Computed values

optPBE-vdW run on Ga2In2As2PSb (P2) finished: formation energy = -0.2 eV per atom
DFT (PBEsol) run on Re2SSeTe2 (R3m, No. 160) finished: magnetic moment = 0.2 μB per atom
HSE06 hybrid DFT run on CaLa2InS (P4/mmm, No. 123) finished: theoretical band gap = 0.0 eV
DD-r²SCANH run on BaMgTiSe4 (P4/nbm, No. 125) finished: theoretical smallest direct gap = 3.757 eV
r²SCAN+SOC run on Sb3Se2 (R-3m, No. 166), -3.6% (0001) biaxial strain finished: volume = 28 Å³ per atom
DFT (PBEsol) run on MnAlSn (Pnma, No. 62), +0.8% (001) biaxial strain (remark: without LO-TO splitting) finished: highest zone-center phonon = 376 cm⁻¹
optB88-vdW run on rutile MoO2 (P42/mnm), +1.2% shear strain between [110] and [001] finished: magnetic moment = 0.6 μB per atom
r2SCAN meta-GGA run on TiMn2O6 (P-31m, No. 162) (remark: not the ground state) finished: lowest optical phonon at the zone centre (negative if imaginary) = 202.9 cm⁻¹
r2SCAN meta-GGA run on Cd2TiSe2S2 (Fmm2), on the lattice of Cd2SnSe2S2 finished: theoretical band gap = 1.4 eV
SG4 run on Sc2InAlN4 (P2/m, No. 10) (remark: without LO-TO splitting) finished: highest zone-center phonon = 676 cm⁻¹
LDA (VWN) run on KCdIrH6 (F-43m) finished: electron effective mass = 0.90 electron masses
r²SCAN+SOC run on AgCu5 (P-62m, No. 189) finished: density of states within about 0.2 eV of the Fermi level = 0.303 states/eV per atom
DFT (PBEsol) run on In2PAs (R-3m) (remark: doubtful) finished: lattice thermal conductivity along the c axis at 300 K = 11.20 W/(m K)
r²SCAN+rVV10 run on ZnHfO3 (R3c, No. 161) finished: volume = 11 Å³ per atom
TM run on RbKNa2Se2 (P4mm, No. 99) finished: electron effective mass = 0.25 electron masses
rVV10 run on SnSc4Se7 (P-3m1, No. 164) finished: hole mass (harmonic mean over directions) = 0.687 m_e, shear modulus (Hill average) = 19.41 GPa, Young's modulus (Hill average) = 49.74 GPa, elastic constant C11 = 87.52 GPa, elastic constant C12 = 26.96 GPa
DFT (PBEsol) run on Hg6S5Se (P3m1, No. 156) finished: shear modulus (Hill average) = 15.45 GPa, Young's modulus (Hill average) = 42.59 GPa, elastic constant C11 = 80.48 GPa, elastic constant C12 = 51.57 GPa, elastic constant C13 = 42.46 GPa, elastic constant C33 = 91.45 GPa
HSE06 hybrid DFT run on InGa4P2As3 (R3m), at 4 GPa finished: change in volume = -4.748 %
PET-OMat-S (machine-learned potential) run on CaYAu2Ga4 (Amm2, No. 38) finished: formation energy = -0.6 eV per atom
DFT-LDA run on wurtzite CdTe finished: volume = 33 Å³ per atom; vs measured: CdTe (F-43m): volume 34.01 Å³/atom (diffraction)
HSE06 hybrid DFT run on HfPtSSe3 (P3m1, No. 156), at 1.5 GPa finished: theoretical band gap = 0.6 eV
PET-OMat-S (machine-learned potential) run on SrWS4 (I4_1/a, No. 88) (remark: without LO-TO splitting) finished: highest zone-center phonon = 462 cm⁻¹
DFT (PBEsol) run on Ta2PtAg3 (R-3m, No. 166) finished: lowest optical phonon at the zone centre (negative if imaginary) = -58.12 cm⁻¹
DFT (PBEsol) run on Hf2TiMnAl3 (P6mm, No. 183), uniaxial [11-20] strain of +2% finished: density of states within about 0.2 eV of the Fermi level = 0.766 states/eV per atom, spin polarisation near the Fermi level = 32.75 %, largest spin moment on one atom = 1.605 μB, energy relative to the unstrained cell = 3.651 meV/atom, uniaxial stress, positive in tension = 3.358 GPa